Computed values

The point defect Al_Ru^{0} (site 2 of 2) in Al3CoRu2 [P4/nmm] (24-site supercell) was studied in HISS, where its density of states within about 0.4 eV of the Fermi level equals 0.173 states/eV per atom.

A neutral C interstitial in Ta3Nb2TiC6 [P1] (24-atom cell, from the pure elements) was studied in SevenNet-l3i5 (machine-learned potential), where its formation energy equals 4.6 eV.

Within PET-OMat-S (machine-learned potential), a neutral Zn vacancy (next to 4 Rh, 3 Si and 4 Zn) in MgRh2Zn3Si2 [P3m1] (32-atom cell, from the pure elements) is found to have a formation energy of 1.2 eV.

InMg2Pd9 [P4/mmm] was studied in r²SCAN-L, where its density of states within about 0.4 eV of the Fermi level equals 0.825 states/eV per atom.

Within HSE12, BaCo2B2 [I4/mmm] is found to have a calculated band gap of 0.0 eV.

Sb substituting for Ge in BaZrGeO5 [C2/c] (1 in 4) was studied in DFT-PBEsol, where its substitution energy equals 2.6 eV.

the (100) AgCa2Pd2 surface [Immm] (d_slab = 4.5 Å) was studied in HSE12s+SOC, where its work function equals 3.3 eV.

the (100) PdTe5 surface [P2/m] (d_slab = 20.3 Å) was studied in DFT (r2SCAN), where its surface energy equals 0.3 J/m².

the (110) antifluorite lithium oxide surface (d_slab = 11.3 Å) was studied in hybrid DFT (HSE06), where its mean distance to the nearest neighbour equals 1.941 Å, its distance between the film's outermost nuclei equals 9.608 Å and its shortest distance between two atoms equals 1.902 Å.

Pt substituting for Au (14-fold site) in Mg4Au3Cu [R-3m] (1 in 12) was studied in hybrid DFT (HSE06), where its density of states within about 0.4 eV of the Fermi level equals 0.237 states/eV per atom.

Within BEEF-vdW, the point defect V_Pt^{0} in PtRh2 [Pnma] (24-site supercell) is found to have a density of states within about 0.4 eV of the Fermi level of 1.601 states/eV per atom.

the (101) InPt2Sc2 surface [P4/mbm] (d_slab = 12.1 Å) was studied in DFT (r2SCAN), where its work function equals 3.5 eV.

Within DFT (r2SCAN), the (110) Ni2ScZr surface [Fm-3m] (d_slab = 11.1 Å) is found to have a surface energy of 1.5 J/m².

Within PET-OMAD-S (machine-learned potential), ordered Sr0.5Ca1.5Zn [P4/mmm] is found to have a lowest optical phonon at the zone centre (negative if imaginary) of 49.70 cm⁻¹.

Within DFT (r2SCAN), a (110) film of Fe2Ge (about 11 Å thick, with Co for the outermost Fe) is found to have a density of states within about 0.2 eV of the Fermi level of 0.596 states/eV per atom, a spin polarisation near the Fermi level of -49.32 % and a largest spin moment on one atom of 2.678 μB.

the (10-10) HfSiTi surface [P-62m] (d_slab = 18.0 Å) was studied in OFR2, where its work function equals 3.8 eV.

The (100) surface of BaNiSnGe2 [I4mm] (6.9 Å film) was studied in DFT (r2SCAN), where its surface energy equals 0.7 J/m².

Within DFT (r2SCAN), the (010) AsBi3S3 surface [P21/m] (d_slab = 8.2 Å) is found to have an ionization potential of 5.1 eV.

Within DFT (r2SCAN), the (110) Ca2Pd6Sb surface [C2/m] (d_slab = 9.7 Å) is found to have a density of states within about 0.2 eV of the Fermi level of 0.457 states/eV per atom.

Within optB88-vdW, the (100) IrSi2Y2 surface [P4/mbm] (d_slab = 6.4 Å) is found to have a work function of 3.2 eV.

Al substituting for Sn in Cd3SnTe4 [I-42m] (1 in 4) was studied in DFT (r2SCAN), where its lattice constant a equals 6.703 Å, its lattice constant c equals 13.24 Å, its mean distance from the doped site to its 4 nearest neighbours equals 2.709 Å and its change in volume per atom equals -2.030 %.

Within r²SCAN+D3(BJ), a two-dimensional crystal of gray arsenic [R-3m] (1 ML) is found to have a mean distance to the nearest neighbour of 2.473 Å, a height between the outermost atoms of 1.370 Å and a lattice constant a of 3.566 Å.

The point defect Br_Te (6-fold site) in SSb2Sn2Te4 [P-3m1] (1 in every 16 substituted) was studied in r²SCAN+rVV10, where its calculated gap between filled and empty levels equals 0.000 eV.

Hf2Ni4ZnGa [P-3m1] was studied in DFT-PBEsol, where its bulk modulus equals 172 GPa.

CaZnOS (calcium zinc oxysulfide) [P63mc] was studied in HSEsol, where its calculated smallest direct gap equals 3.826 eV. When CaZnOS (P63mc) is measured, the band gap is 3.7 eV (experimental value quoted from Sambrook et al. 2007).

The point defect Ti_Mn in CrMn2Si [Fm-3m] (1 in every 16 substituted) was studied in DFT (r2SCAN), where its density of states within about 0.4 eV of the Fermi level equals 0.670 states/eV per atom.

Within DFT (LDA), Cd substituting for Al (12-fold site) in Mn2CoAl3 [P4/mmm] (1 in 12) is found to have a density of states within about 0.4 eV of the Fermi level of 0.510 states/eV per atom, a spin polarisation near the Fermi level of -28.14 %, a net spin moment of the cell of 19.51 μB and a largest spin moment on one atom of 2.621 μB.

The point defect V_Zr^{0} (next to 7 Cu) in CoCu3Zr4 [Pmm2] (32-atom simulation cell, with respect to the elemental phases) was studied in DFT (LDA) (remark: doubtful: it includes the strain energy of another functional's geometry), where its formation energy equals 3.4 eV.

The point defect Br_O (4-fold site) in GeO8Zr3 [Fmm2] (1 in every 16 substituted) was studied in rSCAN (remark: doubtful: it includes the strain energy of another functional's geometry), where its substitution energy equals 6.8 eV.

The point defect Nb_W (7-fold site) in MoO8W2 [Amm2] (1 in every 6 substituted) was studied in DFT (r2SCAN), where its lattice constant a equals 3.787 Å, its lattice constant b equals 6.536 Å, its lattice constant c equals 10.19 Å, its mean distance from the doped site to its 7 nearest neighbours equals 2.048 Å and its change in volume per atom equals 0.626 %.

Within MS-PBEl, AsGeRu2Sr [I4mm] (remark: doubtful: it includes the strain energy of another functional's geometry) is found to have a formation energy of -0.6 eV per atom.

In3NSb2 [I-4m2] was studied in hybrid DFT (HSE06), where its calculated band gap equals 0.0 eV.